## TiV in Pm3̄m
PET-MAD-S 1.6 (machine-learned potential) results
volume: 15.2 Å³/atom

## Pb2HfZrO6 in P4/mmm, at 9 GPa
MACE-MPA-0+D3(BJ) (machine-learned potential) results
volume: 13.7 Å³/atom

## Hf₂S₃Se in P3m1
rev-vdW-DF2 results
volume: 23.0 Å³/atom

## Cd2AsCl in P3m1, -1% biaxial strain in the (0001) plane
DFT (PBE) results
volume: 30.7 Å³/atom

## MgAl in P2/m, +1% uniaxial strain along [001]
DFT-LDA results
volume: 19.0 Å³/atom

## Sn₂Ge₂STe₃ in Cm, +2% biaxial strain in the (010) plane
DFT (PBE) results
volume: 29.6 Å³/atom

## YLuCl6 in C2, -0.5% uniaxial strain along [100]
PBE+D3(BJ) results
volume: 29.4 Å³/atom

## orthorhombic iron ditelluride, +2% uniaxial strain along [010]
DFT (PBEsol) results
volume: 20.6 Å³/atom
experimental value: unstrained FeTe2 (Pnnm): volume = 21.44 Å³/atom (diffraction)

## alpha-Sn in Fd-3m
r2SCAN meta-GGA results
volume: 35.3 Å³/atom
experimental value: volume = 34.19 Å³/atom (diffraction)

## zinc-blende SiGe in F-43m
DFT-LDA results
volume: 21.1 Å³/atom

## Fe₄Co₃Ni in P4/mmm
AM05 results
volume: 11.0 Å³/atom

## In₅P₃As₂ in Cm, +2.4% uniaxial strain along [010]
PET-OMAD-S (machine-learned potential) results
volume: 26.7 Å³/atom

## Ge5C7 in Cm, -2.25% biaxial strain in the (010) plane
r2SCAN meta-GGA results
volume: 11.9 Å³/atom

## InGa₃NAs₃ in Pmm2
PET-OMAD-S+D3(BJ) (machine-learned potential) results
volume: 20.0 Å³/atom

## Pt₄SiGe₃ in Pm, +3% biaxial strain in the (100) plane
rSCAN results
volume: 16.6 Å³/atom

## SrCaFe₂O₆ in P4/mmm, +3% biaxial strain in the (100) plane
DFT (PBE) results
volume: 11.5 Å³/atom